NiZrF6 (R-3) by GGA-PBEsol => formation energy -2.9 eV per atom
MgZn4Se5 (R-3m) by r²SCAN => formation energy -0.7 eV per atom
Ga6P3SbAs2 (Cm) by r²SCAN => volume 22 Å³ per atom
Zr2PdN (P63/mmc) by MS2 => density of states within about 0.2 eV of the Fermi level 0.762 states/eV per atom
Si2CGe (Pmm2), -2.25% uniaxial strain along [010] by vdW-DF => density of states within about 0.2 eV of the Fermi level 0.053 states/eV per atom, uniaxial stress, positive in tension -4.225 GPa
ordered Cs0.5Rb1.5S (P-4m2) by r²SCAN (remark: without LO-TO splitting) => highest zone-center phonon 179 cm⁻¹
B3N2As (I-4m2), ε_[001] = -1.2%, uniaxial by DSH => calculated band gap 1.8 eV
Cd2HgSTe2 (I-4m2) by rSCAN => calculated smallest direct gap 0.331 eV
Ge2Si7C (R3m) by optB86b-vdW => volume 19 Å³ per atom
ordered K2S0.5Te0.5 (R-3m) by LDA (remark: doubtful: it includes the strain energy of another functional's geometry) => formation energy -1.1 eV per atom
Al2Ni3As (R-3m) by mBEEF (remark: doubtful: it includes the strain energy of another functional's geometry) => formation energy -0.4 eV per atom
In2Al3N3P2 (R3m) by PET-OMAD-S (machine-learned potential) => formation energy -0.4 eV per atom
V2MoO8 (Cmm2), -1% uniaxial strain along [100] by MGGAC => calculated band gap 1.5 eV
Ba2CaTaO6 (C2/m) by HSE => volume 15 Å³ per atom
Zr2TaMo3 (P2/m) by r²SCAN => volume 18 Å³ per atom
GeS2 (Pnnm) by GGA-PBEsol => volume 21 Å³ per atom; vs experiment: GeS2 (I-42d): volume 22.88 Å³/atom (diffraction)